{"formula": "AuCu3-type ScGa₃", "xc": "r2SCAN", "cell volume per atom [Å^3/atom]": 17, "experiment": "volume 17.17 Å³/atom (diffraction)"}
{"formula": "zirconium germanate", "sg": "Cmmm, #65", "xc": "r2SCAN", "theoretical bandgap energy [eV]": 2.0}
{"formula": "LiZnPO4", "sg": "R3", "xc": "r2SCAN+rVV10", "formation energy [eV/atom]": -2.4}
{"formula": "alpha-zirconium monosilicide", "sg": "Pnma, #62", "xc": "r2SCAN", "cell volume per atom [Å^3/atom]": 18, "experiment": "volume 17.41 Å³/atom (diffraction)"}
{"formula": "Cs₂Sr₂BiAs", "sg": "P4mm, #99", "xc": "r2SCAN+rVV10", "cell volume per atom [Å^3/atom]": 45}
{"formula": "sodium hexafluorophosphate", "sg": "P6₃22, #182", "xc": "r2SCAN+rVV10", "formation energy [eV/atom]": -3.0}
{"formula": "BeHfF₆", "sg": "C2/c, #15", "xc": "r2SCAN", "remark": "without LO-TO splitting", "top zone-centre optical mode [1/cm]": 846}
{"formula": "Ag₄Te₅Se₃", "sg": "P3̄m1, #164", "xc": "r2SCAN+rVV10", "calculated density [g/cm^3]": 7.44, "decomposition energy (negative if stable) [meV/atom]": 68, "cohesive energy per atom [eV/atom]": 2.77, "total DOS at the Fermi energy [per eV per atom]": 0.51}
{"formula": "LaCuH3", "sg": "Pm-3m", "xc": "r2SCAN", "total magnetic moment per atom [Bohr magnetons per atom]": 0.1}
{"formula": "Cs₂CaSnS₄", "sg": "I4̄2m, #121", "xc": "r2SCAN", "total magnetic moment per atom [Bohr magnetons per atom]": 0.0}
{"formula": "cubic perovskite AgMgF₃", "xc": "r2SCAN", "calculated density [g/cm^3]": 5.25, "decomposition energy (negative if stable) [meV/atom]": 15, "cohesive energy per atom [eV/atom]": 4.20}
{"formula": "CaNiCd₂", "sg": "Cmcm, #63", "xc": "r2SCAN", "calculated density [g/cm^3]": 6.50, "decomposition energy (negative if stable) [meV/atom]": 59, "cohesive energy per atom [eV/atom]": 2.44, "total DOS at the Fermi energy [per eV per atom]": 0.58}
{"formula": "AgO", "sg": "I41/acd", "xc": "r2SCAN", "theoretical bandgap energy [eV]": 0.0, "experiment": "AgO (P21/c): band gap 1.1 eV (upper end of a quoted experimental range)"}
{"formula": "cerium(IV) germanate", "sg": "I4₁/a, #88", "xc": "HSE06", "theoretical bandgap energy [eV]": 3.3}
{"formula": "ScPdGa", "sg": "Pnma", "xc": "r2SCAN", "calculated density [g/cm^3]": 7.10, "decomposition energy (negative if stable) [meV/atom]": -61, "cohesive energy per atom [eV/atom]": 4.55, "total DOS at the Fermi energy [per eV per atom]": 0.45}
{"formula": "LaGe₃", "sg": "R3̄m, #166", "xc": "r2SCAN", "formation energy [eV/atom]": -0.5}